First-principles data

Calculations on tetragonal Ba3Fe2O5F2 (No. 139) with PBE+U yield an average volume per atom of 15 Å3/atom.
Calculations on hexagonal WPI (No. 187) with optB88-vdW yield a near-Fermi-level density of states (DOS, window half-width ≈ 0.2 eV) of 0.605 states/eV per atom.
Calculations on HfMo2N3 (P-6m2) with PET-OMat-S (machine-learned potential) yield an average volume per atom of 11 Å3/atom.
With rev-vdW-DF2, we obtain for tetragonal Sn2CuO3 (No. 129) a ΔE_f of -1.1 eV atom⁻¹.
Calculations on tetragonal Hg2STe (No. 115) (+0.5% equibiaxial strain in (001)) with DFT-PBE yield an energy relative to the unstrained structure of 0.176 meV/atom and a mean in-plane stress σ_∥ (positive = tensile) of 0.191 GPa.
Calculations on orthorhombic CoCu3 (No. 47) with MEAM (force field) (remark: without LO-TO splitting) yield a highest optical phonon frequency at Γ of 237 cm^-1.
With DFT-PBE, we obtain for CuAu-ordered Ga2AsP (+2% equibiaxial strain in (001)) an energy relative to the unstrained structure of 6.002 meV/atom and a mean in-plane stress σ_∥ (positive = tensile) of 2.230 GPa.
Calculations on Al5InN6 (P31m) (+3% biaxial strain in the (0001) plane) with PET-OMAD-S (machine-learned potential) yield a minimum optical phonon frequency ω_min at the Γ point (imaginary modes negative) of 167.6 cm^-1.
Calculations on orthorhombic copper metasilicate (CuSiO3) (No. 72) with DFT-PBE yield an average volume per atom of 12 Å3/atom. In experiments on CuSiO3 (R-3), the volume is 15.50 Å³/atom (diffraction).
Calculations on tetragonal Y2AgGa (No. 123) with DFT-PBEsol (remark: without LO-TO splitting) yield a highest optical phonon frequency at Γ of 157 cm^-1.
With DFT (r2SCAN), we obtain for cubic RhAl2 (No. 225) a density of 5.268 g/cc, an average nearest-neighbour interatomic distance of 2.523 angstrom, a unit cell dimension a of 5.827 angstrom and a mean distance between the rhodium site and the 8 closest atoms of 2.523 angstrom.
With TPSS, we obtain for TiWC (P3m1) (+2% biaxial strain in the (10-10) plane) (remark: doubtful) a near-Fermi-level density of states (DOS, window half-width ≈ 0.2 eV) of 0.284 states/eV per atom.
With DFT (LDA), we obtain for tetragonal NaMnBi (No. 129) (-0.75% equibiaxial strain in (110)) (remark: doubtful: the result may have an error that comes from the set-up or the analysis) an electron band mass of 1.23 m0.
With DFT-PBEsol, we obtain for trigonal Zn2SSe (No. 156) (+1.2% equibiaxial strain in (0001)) a unit cell dimension a of 3.932 angstrom, a c of 18.94 angstrom, a density of 4.748 g/cc, an average nearest-neighbour interatomic distance of 2.366 angstrom, a shortest Zn–neighbor distance in the first coordination shell of 2.320 angstrom and a maximum first-shell Zn–neighbour separation r_max of 2.452 angstrom.
With DFT (LDA), we obtain for rhombohedral sodium bismuthate (NaBiO3) (No. 161) (remark: doubtful) a hole effective mass (harmonic mean over directions) of 6.250 m0.
With DFT-PBEsol, we obtain for rhombohedral scandium aluminate (ScAlO3) (No. 155) a hole effective mass (harmonic mean over directions) of 2.586 m0.
With r²SCAN+rVV10, we obtain for orthorhombic NbMoN2 (No. 44) (remark: doubtful: it includes the strain energy of another functional's geometry) a ΔE_f of -1.0 eV atom⁻¹.
With DFT (LDA), we obtain for monoclinic ScVAs3I3 (No. 6) (-2.4% equibiaxial strain in (001)) a magnetization M of 0.3 Bohr magnetons per atom.
With DFT (r2SCAN), we obtain for ThSi2 (I4/mmm) an average volume per atom of 21 Å3/atom. When ThSi2 (P6/mmm) is measured, the volume is 20.38 Å³/atom (diffraction).
Calculations on cubic perovskite silver niobate with PBE+SOC yield a hole effective mass (harmonic mean over directions) of 1.654 m0.
With optB86b-vdW, we obtain for a two-dimensional (2D) nanosheet of HfSnSe4 (uniaxial strain ε_xx = -2%, x ∥ shortest lattice vector) a work function Φ of 5.9 eV.
With DFT-PBE, we obtain for a sheet of WMoTe4 (+3% uniaxial strain along a shortest lattice vector) (remark: doubtful: the k-points may have missed a band edge, or a crossing of bands) an electron band mass of 0.40 m0.
With DFT-PBE, we obtain for orthorhombic Mn2Ni2N (No. 65) (P = 3 GPa) a unit cell dimension a of 6.041 angstrom, a b-axis length of 6.352 angstrom, a c of 2.747 angstrom, a density of 7.602 g/cc, an average nearest-neighbour interatomic distance of 1.924 angstrom and a shortest Ni–neighbor distance in the first coordination shell of 1.922 angstrom.
Calculations on AuAlO3 (C2/c) with HSE06@PBE yield a calculated energy gap of 3.0 eV.
Calculations on monoclinic Mo4Se3Te5 (No. 6) (-1% equibiaxial strain in (001)) with rev-vdW-DF2 yield a maximum first-shell Mo–neighbour separation r_max of 2.724 angstrom and a (001) out-of-plane strain of 0.528 %.
Calculations on smithsonite (zinc carbonate) with PET-OMat-S (machine-learned potential) yield an average volume per atom of 10 Å3/atom. When ZnCO3 (R-3c) is measured, the volume is 9.39 Å³/atom (diffraction).
Calculations on a two-dimensional (2D) nanosheet of BiInSeTe2 with PBE+D3(BJ) yield an electron band mass of 0.26 m0.
Calculations on trigonal TiMoS3Se (No. 156) (under uniaxial strain of -1.5% in the [11-20] direction, other dimensions fixed) with PBE+D3(BJ) yield an average nearest-neighbour interatomic distance of 2.418 angstrom, a shortest Se–neighbor distance in the first coordination shell of 2.535 angstrom and a maximum first-shell Se–neighbour separation r_max of 2.546 angstrom.
With MACE-MPA-0 (machine-learned potential), we obtain for tetragonal Ga2TaNbO8 (No. 119) an elastic constant C44 of 53.96 GPa, a Poisson's ratio from the Hill-averaged bulk and shear moduli of 0.349, an isotropic aggregate V_P of 6.920 km/s, an isotropic aggregate V_S of 3.333 km/s and a Debye temperature from elastic constants of 495.7 K.
Calculations on Zn2PbP2 (P-4m2) with PET-MAD-S 1.6 (machine-learned potential) yield an elastic constant C44 of 0.59 GPa.
Calculations on antiperovskite Yb3SnO (Pm-3m) with MACE-MPA-0 (machine-learned potential) yield an isotropic aggregate V_P of 3.784 km/s, an isotropic aggregate V_S of 2.353 km/s and a Debye temperature from elastic constants of 275.6 K.
Calculations on zinc-blende cadmium telluride (No. 216) (+1.2% equibiaxial strain in (001)) with PET-OMAD-S (machine-learned potential) (remark: without LO-TO splitting) yield a highest optical phonon frequency at Γ of 143 cm^-1. As measured, unstrained CdTe (F-43m) has a highest zone-centre phonon of 141 cm⁻¹ (Raman scattering).